Calculated properties

HSE06+D3(BJ) run on TiCl3 in C2/c, neutral Cl vacancy (VCl) (site 1 of 3), simulation box of 32 atoms finished: computed widest gap near the Fermi level = 0.941 eV, computed gap between filled and empty levels = 0.941 eV, net spin moment of the cell = 9 μB, largest spin moment on one atom = 1.211 μB
hybrid DFT (HSE06) run on B-type Lu2O3, neutral native Lu interstitial (Lu_{i}), simulation box of 30 atoms finished: computed widest gap near the Fermi level = 4.260 eV, computed gap between filled and empty levels = 0.000 eV; vs experimental value: undoped Lu2O3 (cubic, Ia-3): band gap = 5.8 eV
r2SCAN+D3(BJ)-ATM run on ordered Mg0.25Cd0.125Zn0.625O in R3m, neutral native Cd interstitial (Cd_{i}), simulation box of 48 atoms finished: computed widest gap near the Fermi level = 0.674 eV, computed gap between filled and empty levels = 0.674 eV
r2SCANh run on delafossite CuAlO2 in R-3m, S on the O site (SO), 1/14 substitution finished: computed widest gap near the Fermi level = 3.042 eV, computed gap between filled and empty levels = 3.042 eV
DD-RSH-CAM run on ScAl2B3N6 in Cm, O on the N site (ON) (site 3 of 6), with 5.56% oxygen (remark: doubtful) finished: computed widest gap near the Fermi level = 2.070 eV
hybrid DFT (HSE06) run on Cd5Hg2Te7 in Cm, neutral Hg on the Te site (HgTe) (site 6 of 7), simulation box of 42 atoms (remark: doubtful) finished: computed widest gap near the Fermi level = 0.471 eV
hybrid DFT (HSE06) run on Sr3MnN3 in Cmcm, Pt on the Mn site (PtMn), 1/4 substitution (remark: doubtful: the result may owe much to the strain of another method's geometry) finished: computed widest gap near the Fermi level = 0.339 eV, computed gap between filled and empty levels = 0.339 eV
r2SCAN+D3(BJ)-ATM run on 2H ε-GaSe finished: computed widest gap near the Fermi level = 1.462 eV, computed gap between filled and empty levels = 1.462 eV; vs experimental value: band gap = 2.03 eV (300 K, quoted from Bube 1960)
DFT (r2SCAN) run on perovskite KNiF3, neutral K vacancy (VK), simulation box of 40 atoms (remark: doubtful: two programs disagree under PBEsol) finished: computed widest gap near the Fermi level = 2.969 eV; vs experimental value: undoped KNiF3 (cubic perovskite, Pm-3m): band gap = 6.2 eV (approximate value)
DFT (r2SCAN) run on YSc6InSiN7 in P1, close pair finished: computed widest gap near the Fermi level = 0.288 eV, computed gap between filled and empty levels = 0.288 eV
DFT (PBEsol) run on ordered Cu3Ta0.5Nb0.5Se4 in F-43m finished: computed widest gap near the Fermi level = 1.421 eV, computed gap between filled and empty levels = 1.421 eV
hybrid DFT (HSE06) run on ordered Mg0.25Cd0.25Zn0.5O in P-42m finished: computed widest gap near the Fermi level = 2.414 eV, computed gap between filled and empty levels = 2.414 eV
hybrid DFT (HSE06) run on SrSnF6 in P312 finished: computed widest gap near the Fermi level = 8.048 eV, computed gap between filled and empty levels = 8.048 eV
rVV10 run on BiSbSe2Te in P-1, Br on the Se site (BrSe) (next to 2 Bi and 1 Sb), 1/12 substitution finished: computed widest gap near the Fermi level = 0.376 eV, computed gap between filled and empty levels = 0.000 eV; vs experimental value: undoped BiSbSe2Te (alloy, R-3m): band gap = 0.16 eV (300 K, onset of infrared transmittance)
hybrid DFT (HSE06) run on enargite-type Cu3PSe4, Fe on the Cu site (FeCu) (site 2 of 2), 1/12 substitution finished: computed widest gap near the Fermi level = 0.744 eV, computed gap between filled and empty levels = 0.744 eV, net spin moment of the cell = 3 μB, largest spin moment on one atom = 2.990 μB; vs experimental value: Cu3PSe4 (Pmn21): optical gap = 1.4 eV (at room temperature, by diffuse reflectance, on a powder)
HISS run on GaAl4NAs4 in Cm finished: computed widest gap near the Fermi level = 1.727 eV, computed gap between filled and empty levels = 1.727 eV
BLYP run on Cs2Al2P2O9 in P-1 finished: computed widest gap near the Fermi level = 5.191 eV, computed gap between filled and empty levels = 5.191 eV
hybrid DFT (HSE06) run on ordered Cd0.5Hg0.375Zn0.125S in Pm finished: computed widest gap near the Fermi level = 1.417 eV, computed gap between filled and empty levels = 1.417 eV
PBE0-1/3 run on Hf2N2Se in P63/mmc, P substituting for N, 1 in 16 finished: computed widest gap near the Fermi level = 2.168 eV, computed gap between filled and empty levels = 2.168 eV
TASK run on MoO3 in Pnna finished: computed widest gap near the Fermi level = 2.551 eV, computed gap between filled and empty levels = 2.551 eV; vs experimental value: MoO3 (α, orthorhombic): band gap = 3.0 eV (bulk, approximate value)
DD-RSH-CAM+SOC run on Cd2HgZn3S6 in Pm, neutral Cd on the Zn site (CdZn) (site 1 of 3), simulation box of 24 atoms finished: computed widest gap near the Fermi level = 2.445 eV, computed gap between filled and empty levels = 2.445 eV
r2SCAN+rVV10 run on CuGeO3, Li substituting for Cu in a sheet, 1 in 6 finished: computed widest gap near the Fermi level = 0.783 eV, computed gap between filled and empty levels = 0.118 eV
hybrid DFT (HSE06) run on GaAl5Sb6 in Pmm2 finished: computed widest gap near the Fermi level = 1.550 eV, computed gap between filled and empty levels = 1.550 eV
hybrid DFT (HSE06) run on pyrite-type ZnO2, Ge on the Zn site (GeZn), 1/8 substitution finished: computed widest gap near the Fermi level = 3.455 eV, computed gap between filled and empty levels = 3.455 eV; vs experimental value: ZnO2 (Pa-3): band gap = 4.6 eV (nanostructure, optical absorption)